Calculated properties

DFT-PBEsol predicts that LaAuCu2 [Cmcm] has a mean atomic volume of 19 Å^3/atom. PET-OMAD-S (machine-learned potential) gives In2Ga2BAs5 [R3m] a mean atomic volume of 23 Å^3/atom. r2SCAN+D3(BJ) gives GeSSe9Ti4 [Cm, monoclinic] a mean atomic volume of 22 Å^3/atom. DFT-r2SCAN predicts that CrB-type GeY has a mean atomic volume of 23 Å^3/atom. DFT-r2SCAN gives CrV [Imma, orthorhombic] a mean atomic volume of 12 Å^3/atom. r2SCAN+rVV10 predicts that SnO [Pnma] has a mean atomic volume of 19 Å^3/atom. In the lab, SnO (P4/nmm) shows a volume of 18.13 Å³/atom (296 K, diffraction). PET-OMat-S+D3(BJ) (machine-learned potential) gives BBr3 [P6_3/m, hexagonal] (external pressure of 8 GPa) a mean atomic volume of 21 Å^3/atom. DFT-PBEsol gives Co6Fe2La3Ni [R-3m, rhombohedral] a mean atomic volume of 15 Å^3/atom. DFT-r2SCAN predicts that Te3Y8 [C2/m, monoclinic] ((100) plane strained biaxially by +1%) has a mean atomic volume of 30 Å^3/atom. PET-OMat-S (machine-learned potential) predicts that BiGeNa [P6_3mc, hexagonal] has a mean atomic volume of 31 Å^3/atom. DFT-r2SCAN predicts that Co12W [Im-3, cubic] has a mean atomic volume of 12 Å^3/atom. PET-OMat-S (machine-learned potential) gives Pb4Ge3Sn [Cmm2] (remark: doubtful: it relaxed to a cell whose proportions differ from the given one's by over 8%) a mean atomic volume of 35 Å^3/atom.